Calculated properties

| formula | symmetry | functional | volume per atom [Å³ per atom] | measured |
|---|---|---|---|---|
| Ca1 Cl4 Ge2 | P-3m1 | HSEsol | 30 | - |
| O2 Si1 | Cmcm | PBE | 10 | O2 Si1 (P3221): volume 12.56 Å³/atom (298 K, diffraction) |
| half-Heusler HfPdSn | F-43m | PBE | 22 | volume 20.83 Å³/atom (diffraction) |
| Ca2(CN2)Te | P2/m | r²SCAN+rVV10 | 20 | - |
| LaMnCoSi2 | I-4m2 | r2SCAN | 17 | - |
| NaYSe2 | R-3m | HSE06 | 26 | - |
| Au4 N3 Ti4 | R-3m | r2SCAN | 13 | - |
| Ag2 Cu1 Nb1 Se4 | I-4 | vdW-DF-cx | 24 | - |